First-principles data

Formula & Space group & Case & Functional & Remark & Result & expt. \\
\hline
LiNaN2O6 & #148 & - & AM05 & - & mean electron effective mass 3.06 m_e & - \\
PdPtGeSi(1 0 0) & #31 & slab thickness = 3.6 Å & DFT (PBE) & - & work function 4.78 eV & - \\
AuGa2 & Fm-3m & (110) surface, 11.0 Å film & DFT (PBEsol) & - & work function 4.52 eV & - \\
SnGeSi2O8 & #1 & - & DFT (r2SCAN) & doubtful: it includes the strain energy of another functional's geometry & energy of mixing from GeSiO4 and SnSiO4 in the C2 structure -5.851 meV/atom & - \\
Al3As2Sb & #44 & - & HSE06@PBE & - & calculated smallest direct gap 1.674 eV & - \\
InBP2(11-20) & #160 & slab thickness = 3.6 Å & DFT (PBEsol) & - & ionization energy 5.41 eV & - \\
Al8C3N4 & #166 & neutral N vacancy defect (VN) (site 2 of 2), supercell size: 45 atoms, reference: pure elements & PET-OMAD-S (machine-learned potential) & - & formation energy 3.95 eV & - \\
Heusler InCu2Sc(1 1 0) & - & slab thickness = 6.7 Å & DFT (PBE) & - & work function 4.07 eV & - \\
CdAs & Pbca & - & SevenNet-l3i5+D3(BJ) (machine-learned potential) & - & volume 23.7 Å³/atom & - \\
wurtzite ZnSe(10-10) & - & slab thickness = 7.0 Å & DFT (r2SCAN) & - & electron affinity 3.58 eV & ZnSe (F-43m): electron affinity = 4.09 eV (300 K) \\
IrMo(11-20) & #187 & slab thickness = 5.5 Å & SCAN & - & work function 4.58 eV & - \\
NbZrHfN3 & #44 & neutral Zr vacancy defect (VZr), supercell size: 30 atoms, reference: pure elements & DFT (PBE) & - & formation energy 2.26 eV & - \\
Sr2LiGe3(0 1 0) & #58 & slab thickness = 17.6 Å & PET-OMat-S (machine-learned potential) & - & surface energy 0.34 J/m2 & - \\
Sc4In3N7 & C2/m & neutral N vacancy (site 1 of 4), 42-atom cell, from the pure elements & optB88-vdW & doubtful: it includes the strain energy of another functional's geometry & formation energy 4.47 eV & - \\
B33 NiTi & Cmcm & - & DFT (PBE) & - & volume 13.8 Å³/atom & NiTi (P21/m): volume = 13.68 Å³/atom (diffraction) \\
rock-salt PbSe & Fm-3m & (110) surface, 6.5 Å film & DFT (PBEsol) & - & work function 4.47 eV & - \\